Computed values

Crystal	Symmetry	Case	Theory	Remark	Result	experiment
NbWTe4	Cm	-	r2SCAN+rVV10	-	DOS within ~0.4 eV of E_F 0.442 states/eV per atom	-
Mg6S5Se	P3m1	-	HSE06@PBE	-	calculated max. energy gap near E_F 3.719 eV; calculated occupied-unoccupied gap 3.719 eV	-
NaLiSe	F-43m	(110) surface, 9.2 Å film	SevenNet-l3i5 (machine-learned potential)	doubtful: the cells may differ in a second way, such as a distortion that only some of them made, so their differences needn't come from the stated change	surface formation energy 0.29 J m⁻²	-
LaB5P	P4mm	(110) facet, 8.9 Å film	revPBE	-	work function Φ 3.69 eV	-
SrInCdSb2	P3m1	Sn-for-Sb substitution (Sn(Sb)) (next to 1 Cd and 3 In), 16.7% Sn	LAK	-	DOS within ~0.4 eV of E_F 0.260 states/eV per atom	-
In2Ga2N3As	Cm	-	PBEsol	-	calculated band gap 0.00 eV	-
ZrTi2	P-6m2	(11-20) facet, 9.4 Å film	PBEsol	-	DOS within ~0.2 eV of E_F 1.551 states/eV per atom	-
HfWN2	P-6m2	O-for-N substitution (O(N)), 1 in 18	PBEsol	-	substitutional energy -0.36 eV	-
AlPS2Se2	P-4	neutral Al on the P site (Al(P)), 24-atom cell, from the pure elements	PBE+D3(BJ)	-	formation energy 0.35 eV	-
alpha-nickel(II) sulfide	-	(11-20) facet, 6.8 Å film	r2SCAN	-	work function Φ 5.06 eV	-
Li2HfVO4	P4/mmm	-	PBEsol	-	lattice parameter a 4.243 Å; lattice constant c 4.062 Å	-
fcc silver	-	(111) facet, 14.4 Å film	PBE	-	work function Φ 4.43 eV	work function 4.48 eV (fcc, (111) face, secondary electron cutoff)
ordered CoAl0.75Ga0.25	Im-3m	-	PET-OMat-S (machine-learned potential)	-	formation energy -0.52 eV per atom	-
MoCrS4	P-6m2	As-for-S substitution (As(S)) (next to 3 Cr), 25% As	LDA (VWN)	doubtful: the moment doesn't fit the electron count, so bands are partly filled on this k-mesh	cell spin magnetic moment 0.890 μ_B; largest local magnetic moment (spin contribution) 0.809 μ_B	-
SnSi	Pmma	-	PBEsol	-	cell volume per atom 26.6 A^3/atom	-
Sn7C	P-43m	-	PBE	-	lattice parameter a 6.269 Å; density 5.683 g cm⁻³; average nearest-neighbor distance 2.529 Å; average distance from C to its 4 nearest neighbors 2.325 Å	-
ordered RbCaAs0.5Sb0.5	P4mm	Ba-for-Rb substitution (Ba(Rb)) (next to 4 As, 4 Ca, 4 Rb and 2 Sb), under +1.5% of biaxial strain in the (001) plane, 1 in 8	PBEsol	-	substitutional energy 0.41 eV	-
ordered TiNCl0.75Br0.25	Fmm2	2D slab, 2 layers	r2SCAN+D3(BJ)-ATM	doubtful	E_vac − E_VBM 6.80 eV	-
In2Ga4Al6As3P9	P1	-	PBEsol	-	cell volume per atom 21.7 A^3/atom	-
Au	Fm-3m	(111) surface, 7.2 Å film	PET-OMat-S (machine-learned potential)	-	surface formation energy 0.66 J m⁻²	Au (fcc, Fm-3m): mean surface energy 1.4 J/m² (solid surface tension)
Na2Ti2Sb2O	I4/mmm	Mg-for-Na substitution (Mg(Na)), 25% Mg	PBE	-	DOS within ~0.4 eV of E_F 0.500 states/eV per atom	-
InAl3C3	P-6m2	P-for-C substitution (P(C)) (4-fold site), 1 in 12	PET-OMAD-S (machine-learned potential)	-	substitutional energy -1.79 eV	-
hafnium indium carbide MAX phase	P63/mmc	neutral C vacancy (V(C)), 32-atom cell, from the pure elements	LDA	-	formation energy 3.58 eV	-
TiSnS2Se2	Pm	2D slab, 1 layer	PBE+D3(BJ)	-	formation energy -0.69 eV per atom	-
TiPtSi2	Pmc21	-	r2SCAN	-	cell volume per atom 14.7 A^3/atom	-
Hf3InN4	Pm-3m	-	TPSS	-	DOS within ~0.4 eV of E_F 0.274 states/eV per atom	-
cuprite (copper(I) oxide)	-	(111) facet, 9.8 Å film	HSE03	-	E_vac − E_VBM 5.56 eV	ionisation energy 5.78 eV ((111) face, 90 K, 6 eV laser photoemission)
PdSn4	Ccce	-	r2SCAN	doubtful: it includes the strain energy of another functional's geometry	formation energy -0.15 eV per atom	formation enthalpy -135 kJ/mol
Cd2PCl	R3m	Se-for-Cl substitution (Se(Cl)), under +2.4% of biaxial strain in the (0001) plane (on the ordered crystal's own axes), 1 in 7	PBEsol	-	calculated occupied-unoccupied gap 0.000 eV; calculated max. energy gap near E_F 0.487 eV	-
Nb2WMo2	C2/m	(110) facet, 8.5 Å film	PBE	doubtful: it includes the strain energy of another functional's geometry	surface formation energy 2.80 J m⁻²	-
ordered Cd0.5Zn0.5O	R3m	(11-20) facet, 10.1 Å film	SevenNet-0 (machine-learned potential)	-	surface formation energy 0.58 J m⁻²	-
IrRu	C2/m	-	PBEsol	-	DOS within ~0.4 eV of E_F 0.925 states/eV per atom; directionally averaged bare plasma frequency 8.023 eV; (ρλ)_avg over directions 4.968 10⁻¹⁶ Ω m²; enthalpy of mixing ΔH_mix with respect to pure P63/mmc ruthenium and P63/mmc iridium -79.78 meV atom⁻¹	-